Computed values

At the DFT-PBE level, CdHgSe₂ (P4/mmm) shows a calculated energy band gap of 0.00 eV.
At the DFT-r2SCAN level, C₂HfN₂Ti₅ (C2) shows an electronic DOS in a window of about ±0.2 eV centered on the Fermi energy of 0.729 states/eV per atom.
According to PBE+D3(BJ), α-OSn (remark: without LO-TO splitting) has an ω_max(Γ) of 452 cm-1.
At the DFT (LDA) level, AuMn₂O₄V (Pmmm) shows an electronic DOS in a window of about ±0.2 eV centered on the Fermi energy of 0.538 states/eV per atom, a degree of spin polarisation around E_F of 33.53 % and a largest atomic spin magnetic moment of 4.153 Bohr magnetons.
At the DFT-PBEsol level, AlInNSb (R3m) shows a V/N of 21.4 Å³ per atom.
Measurements on O2Sn (rutile, P42/mnm) find a band gap of 3.54 eV (298 K, direct). According to GW (G0W0 from PBE), anatase-type O₂Sn has a calculated minimum vertical band gap of 3.529 eV.
According to DFT-PBE, N₅Ti₃Zr₂ (C2/m) has a V/N of 10.7 Å³ per atom.
Measurements on Pd3Ta (I4/mmm) find a volume of 15.01 Å³/atom (diffraction). At the DFT-PBEsol level, D022 Pd₃Ta (I4/mmm) shows a V/N of 14.9 Å³ per atom.
As measured, unstrained BrCs (Pm-3m) has an electronic permittivity of 2.78 (square of refractive index). As measured, unstrained BrCs (phase not stated) has a refractive index of 1.698 (at 589 nm, coordination number 8). According to DFT-PBEsol, BrCs (Fm-3m) (on the lattice of CsCl) has a ⟨ε_∞⟩ of 2.870, a n_∞ (orientational average) of 1.694 and an extraordinary minus ordinary refractive index of 0.000.
According to optB88-vdW, LiCuIBr (P3m1) has a V/N of 27.7 Å³ per atom.
At the PW91 level, TiW (Cmme) shows a calculated energy band gap of 0.00 eV.
At the DFT-PBEsol level, InAlSb2 (R3m) (+1.5% biaxial strain in the (0001) plane) shows a V/N of 32.6 Å³ per atom.
According to WC, tetragonal BaO₃Pb (remark: doubtful: the gap is so narrow that the bands may be crossed or inverted) has a calculated minimum vertical band gap of 0.059 eV.
At the MACE-MPA-0 (machine-learned potential) level, SrSnTi2O6 (I-42m) shows an enthalpy of formation of -2.84 eV per atom.
At the DFT-r2SCAN level, chalcopyrite As₂SnZn (remark: without LO-TO splitting) shows an ω_max(Γ) of 237 cm-1.
According to DFT-PBE, BFe₂Ir₃ (P4₃32) has a cell length a of 6.733 Å.
At the PBE+D3(BJ) level, HfSSe₃Sn (P3m1) shows a V/N of 24.4 Å³ per atom.
According to PET-MAD-S 1.6 (machine-learned potential), Ge4SeTe3 (C2/m) has an enthalpy of formation of -0.03 eV per atom.
According to LAK, Pb5CdS6 (C2/m) has a hole eff. mass (directional harmonic avg.) of 0.428 mₑ.
Experimentally, O3W (monoclinic, P21/c) has a density of 7.2 g/cm³. According to DFT-PBE, O₃W (P-42₁m) has a mass per unit volume of 6.707 g/cm^3, a mean nearest-neighbor separation of 1.809 Å, a cell length a of 7.647 Å, a lattice parameter c of 3.926 Å and a shortest W–X distance (X any atom) of 1.787 Å.
According to DFT-PBE, an atomically thin sheet of BiSbSeTe₂ has a lowest zone-centre optic mode frequency (negative when imaginary) of 37.96 cm-1.
According to DFT-r2SCAN, NiO (P4₂/mmc) has a lowest zone-centre optic mode frequency (negative when imaginary) of 225.2 cm-1.
According to DFT-PBEsol, AgAlO₆Zr₂ (Pmm2) (at 5 GPa) has a V/N of 12.6 Å³ per atom.
At the optB88-vdW level, HfMo₃N₄ (P-3m1) (-1.5% biaxial strain in the (0001) plane) shows an electronic DOS in a window of about ±0.2 eV centered on the Fermi energy of 0.363 states/eV per atom.
In the lab, Al (Fm-3m) shows a shear modulus of 26 GPa (bulk), a Young's modulus of 72 GPa (fcc, 293 K), a Poisson's ratio of 0.33 (fcc) and a longitudinal speed of sound of 6420 m/s (298 K, rolled). According to DFT-PBEsol, Al (Fm-3m) has an electronic DOS in a window of about ±0.2 eV centered on the Fermi energy of 0.382 states/eV per atom, an average electron speed at the Fermi level of 14.79 10⁵ m/s, a shear modulus (VRH average) of 35.40 GPa, a polycrystalline Young's modulus (Hill) of 92.97 GPa, a ν_VRH of 0.313 and an aggregate compressional wave velocity V_P of 6.857 km s⁻¹.
At the PBE+D3 level, Al₃As₂InP₂ (R3m) shows a V/N of 23.5 Å³ per atom.
According to PET-OMat-S (machine-learned potential), AlCoMoTi (Pmmm) (+1.5% biaxial strain in the (010) plane) (remark: without LO-TO splitting) has an ω_max(Γ) of 360 cm-1.
At the HSE06@PBE level, an atomically thin sheet of Mo₂SSe₃ shows a calculated energy band gap of 2.08 eV.
At the vdW-DF-cx level, BiSbTe₃ (P2/m) (+1% uniaxial strain along [010]) shows a calculated energy band gap of 0.15 eV.
At the rigid-ion Morse (force field) level, BaCaTi2O6 (P4/mmm) shows a V/N of 12.1 Å³ per atom.
At the DFT-PBE level, C₄TaZr₅ (P3m1) (at 1.5 GPa) shows a V/N of 15.3 Å³ per atom.
At the PET-OMat-S (machine-learned potential) level, F₆Na₂V (P-3m1) shows a V/N of 13.0 Å³ per atom.